| Crystal | Symmetry | Case | observed | Theory | Remark | Result |
|---|---|---|---|---|---|---|
| CsAcHg4 | P6/mmm | - | - | r²SCAN | - | phonon-limited resistivity along the most conductive direction at 300 K 36.64 μΩ cm; resistivity anisotropy ρ_max/ρ_min 6.28; phonon-limited resistivity at 77 K from the Ziman formula (r2SCAN) 12.27 μΩ cm; r2SCAN phonon-limited TCR at 300 K 0.34 % per K; τ_Drude (300 K, r2SCAN) 7.4 fs; Drude plasma frequency calculated with r2SCAN 3.61 eV |
| LiLuTl6 | Fm-3m | - | - | PBEsol with the coupling to phonons | - | Sommerfeld coefficient 15.26 mJ/(mol K²) |
| Ta3PTe3 | P63/m | - | - | r²SCAN | - | average volume per atom 23 Å^3/atom |
| gallium arsenide | - | - | electron mass 0.067 m_e (bulk) | r²SCAN | - | conduction-band effective mass 0.06 m0 |
| potassium hydroxide | P21/c | - | KOH (P21/m): formation enthalpy -424.7 kJ/mol (298 K) | HSE | - | E_form -1.3 eV/atom |
| Mo3NiB3 | Cmcm | - | - | DFT-LDA | - | magnetic moment 0.0 μB/atom |
| ThRhSi | P63/mmc | - | - | r²SCAN | - | E_form -1.0 eV/atom |
| In2N | P3m1 | - | - | r²SCAN+rVV10 | - | hyperbolic window width ΔE 0.12 eV; CIE 1976 a,b chroma 7; L* 87; a* -3; CIE b* 7; plasma energy (minimum over polarisation directions) 1.27 eV |
| Zn3B7O13Cl | R3c | - | - | HSE | - | calculated electronic band gap 6.8 eV |
| ScTiRhPd | F-43m | - | - | GGA-PBEsol | - | E_form -0.7 eV/atom |
| TaCuB4 | Amm2 | - | - | r²SCAN | - | average volume per atom 10 Å^3/atom |
| MgCu | Pm-3m | without spin polarization | - | r²SCAN | - | E_form -0.1 eV/atom |
| CuScTe2 | R3m | - | - | HSE | - | average volume per atom 27 Å^3/atom |
| RhBO3 | R-3c | temperature: 300, grain: 20 | - | r²SCAN | - | highest principal lattice thermal conductivity (LTC) at 300 K from an r2SCAN phonon BTE calculation 65.61 W/m·K; isotropic average of the lattice thermal conductivity tensor at 300 K without isotopic disorder (phonon Boltzmann equation, r2SCAN meta-GGA) 63.47 W/m·K; 4-phonon to total scattering rate ratio for heat-carrying modes (phonon BTE, r2SCAN, 300 K) 3 %; phonon mean free path at which the normalized cumulative κL reaches 0.5 (BTE with r2SCAN, T = 300 K) 153.2 nm |
| Y2PBr2 | P-3m1 | - | - | r²SCAN | - | ρ(300 K) 32 μΩ cm |
| Li2SiO3 | Cmc21 | - | density 2.48 g/cm³ | r²SCAN+rVV10 | - | mass density 2.58 g/cm^3; energy relative to the most stable decomposition products -45 meV/atom; cohesive energy of the solid 5.53 eV/atom |
| Li5TiP3 | Imm2 | - | - | HSE | - | calculated electronic band gap 1.9 eV |
| MgB8O6 | C2/m | temperature: 300 | - | r²SCAN | - | 4-phonon to total scattering rate ratio for heat-carrying modes (phonon BTE, r2SCAN, 300 K) 8 %; phonon mean free path at which the normalized cumulative κL reaches 0.5 (BTE with r2SCAN, T = 300 K) 50.3 nm |
| Mg2OsH6 | R-3 | - | - | r²SCAN | - | strongest IR peak position 1885 cm-1; IIR of the most intense line 1939 km/mol per formula unit; volume-normalized sum of all IR mode intensities 65.05 km/mol per Å³; IR intensity ratio I_max/ΣI 41 %; maximum phonon frequency ω_max at the Gamma point (no NAC) 2145 cm-1 |
| TlBa2NbO6 | R-3 | - | - | HSE | - | magnetic moment 0.0 μB/atom |
| Rb2LiAlF6 | P4/mmm | - | - | r²SCAN | - | E_form -3.4 eV/atom |
| CsCl-type thorium monoantimonide | - | - | - | r²SCAN | - | mass density 10.09 g/cm^3; cohesive energy of the solid 5.18 eV/atom; total DOS at the Fermi energy 0.498 per eV per atom |
| LiZn3 | Imm2 | - | - | r²SCAN | - | E_form -0.1 eV/atom |
| SrCaCu2O4 | I4/mmm | - | - | vdW-DF-cx | - | magnetic moment 0.0 μB/atom |
| BaPt2In2 | I4/mmm | - | - | r²SCAN | - | spectrally averaged (700–1350 nm) volume-normalised absorption of a small nanosphere in water 6.6 μm² per μm³; spectrally averaged (400–700 nm) volume-normalised absorption of a small nanosphere in water 24.0 μm² per μm³ |
| AlSnF5 | C2/c | - | - | r²SCAN | - | mass density 4.27 g/cm^3; energy relative to the most stable decomposition products 40 meV/atom; cohesive energy of the solid 4.81 eV/atom |
| potassium iodate | Pna21 | - | - | r²SCAN | - | r2SCAN electronic dielectric constant 3.25 |
| Li3CoF5 | P3 | - | - | derived from harmonic phonons (r²SCAN+U, with PBEsol+U's Born charges) | - | CV/V (r2SCAN+U, harmonic, T = 298 K) 3.64 MJ/(m³·K) |
| NZP-type RbTi2(PO4)3 | - | - | - | the Bethe-Salpeter equation (on r²SCAN's bands) | - | total oscillator strength of the lowest bright exciton 0.12 per nm³; E(S1) − E(T1) 125.7 meV; oscillator strength of the first bright exciton along its strongest polarization direction 0.4 per nm³; S1 exciton binding energy (BSE) 1.241 eV; first bright exciton energy above S1 217 meV; energy of the first non-dark singlet exciton relative to the lowest singlet 84 meV |
| Na2AgBiBr6 | R3 | - | - | r²SCAN+rVV10 | - | largest squared coupling factor of the longitudinal thickness mode 0.4 %; maximum longitudinal piezoelectric strain coefficient 8.3 pC/N; highest longitudinal piezoelectric stress constant 0.12 C/m2; maximum piezoelectric voltage constant g33 94.0 mV m/N; hydrostatic piezoelectric coefficient dh 5.1 pC/N; largest shear component of the piezoelectric tensor dij 17.3 pC/N |
| barium metaniobate | C2/m | - | BaNb2O6 (C2221): band gap 3.84 eV (powder, diffuse reflectance) | HSE | - | calculated minimum direct band gap 5.38 eV |
| silica | I-4m2 | - | SiO2 (rutile (stishovite), P42/mnm): highest zone-centre phonon 967 cm⁻¹ (Raman scattering) | r²SCAN+rVV10 | without LO-TO splitting | highest Γ-point phonon frequency 1178 cm-1 |